* AgCd2GaS4 (space group Pmn21, no. 31): DFT (r2SCAN) lattice constant a 8.177 Å, lattice constant b 6.926 Å, lattice constant c 6.631 Å, density 4.693 g/cm³, mean distance to the nearest neighbour 2.379 Å; vs measured: a = 8.139, b = 6.939, c = 6.601 Å (293 K, diffraction, on the paper's own axes), density = 4.7557 g/cm³ (orthorhombic, X-ray density)
* ZnCdSn2P3As (space group P1), +1% biaxial strain in the (001) plane: DFT (r2SCAN) (remark: without LO-TO splitting) highest zone-center phonon frequency 339 cm-1